{"formula": "Mg2NiAu", "sg": "Fm-3m", "xc": "vdW-DF-C09", "V/N [Å3/atom]": 15.5}
{"formula": "Zr3AlC", "sg": "No. 221", "xc": "LAK", "V/N [Å3/atom]": 18.9}
{"formula": "Cd2GeSe4", "sg": "No. 121", "xc": "PBEsol", "V/N [Å3/atom]": 27.6}
{"formula": "Ga2Se3", "sg": "No. 109", "xc": "HSE06", "V/N [Å3/atom]": 28.5, "experimental value": "Ga2Se3 (Cc): volume 24.56 Å³/atom (diffraction)"}
{"formula": "MgZn3Ge4As8", "sg": "P1", "xc": "r2SCAN", "V/N [Å3/atom]": 23.1}
{"formula": "Ba2LaAsO6", "sg": "No. 225", "xc": "PBEsol", "V/N [Å3/atom]": 14.8}
{"formula": "S", "sg": "No. 12", "xc": "r²SCAN+D4", "V/N [Å3/atom]": 24.0, "experimental value": "S (Fddd): volume 25.78 Å³/atom (diffraction)"}
{"formula": "CsPbBr3", "sg": "R-3c", "xc": "PBEsol", "V/N [Å3/atom]": 39.4, "experimental value": "CsPbBr3 (Pnma): volume 39.66 Å³/atom (293 K, diffraction)"}